HSE06+D3(BJ) gives Nb3Te2 [I4/mmm, no. 139] (-1% (001) biaxial strain) a theoretical electronic band gap of 0.00 eV.
rVV10 predicts that Hf2ZrS2Se4 [C2/m] (-3% biaxial strain in the (001) plane) has a theoretical electronic band gap of 0.22 eV.
r²SCAN gives BaAgSn3 [I4mm, no. 107] (fixed BaCuSn3 cell) a theoretical electronic band gap of 0.00 eV.
WC gives SrPd2As2 [I4/mmm] (on the lattice of SrCo2As2) a theoretical electronic band gap of 0.00 eV. In the lab, unstrained SrPd2As2 (I4/mmm) shows a band gap of 0 eV (a metal, no gap).
HSE06 gives Ca2Rh3As [R-3m, no. 166] (+1% (0001) biaxial strain) a theoretical electronic band gap of 0.00 eV.
HSE12 gives Ta4AgPd5 [Cmmm, no. 65] a theoretical electronic band gap of 0.00 eV.
HSE12 predicts that YNi4In [F-43m, no. 216] has a theoretical electronic band gap of 0.00 eV.
HSE06 gives B2 CoGa [Pm-3m, no. 221] (+1% (111) biaxial strain) a theoretical electronic band gap of 0.00 eV.